Simulation summary

crystal	symmetry	system	expt.	functional	remark	result
CSi3	Fmm2, No. 42	neutral V(Si) defect (next to 1 C), supercell size: 32 atoms	-	PBE	-	largest displacement of a host atom 0.443 Å
Al5P4As	R3m	(11-20) surface, 7.9 Å film	-	SevenNet-l3i5 (machine-learned potential)	-	surface formation energy 0.84 J/m²
rhombohedral MoS2	-	atomically thin sheet, 4-layer	MoS2 (2H monolayer, P63/mmc): ionisation energy 6.02 eV (monolayer, UPS)	optB86b-vdW	doubtful	valence band maximum below the vacuum level 5.47 eV
InP	-	thin (110)-oriented layer, approx. thickness 8 Å, As instead of the outermost P	-	HSE06@PBE	-	valence band maximum below the vacuum level 5.31 eV
Pb3SSe2	Immm, No. 71	(001) slab, t_film = 19.6 Å	-	PBE+SOC	doubtful: it includes the strain energy of another functional's geometry	surface formation energy 0.31 J/m²
ordered Si0.5Ge0.5	R-3m, No. 166	(11-20) slab, H-terminated 5.9 Å slab	-	PBEsol	-	valence band maximum below the vacuum level 4.69 eV
L12 Ag3Au	Pm-3m	(111) surface, 9.6 Å film	-	PBE	-	surface formation energy 0.75 J/m²
CuAl3	C2/m, No. 12	Sn(Al) defect (next to 8 Al and 4 Cu), on 1 of 27 sublattice sites	-	r2SCAN	-	density of electronic states g(E) within roughly 0.4 eV on either side of the Fermi level 0.323 states/eV per atom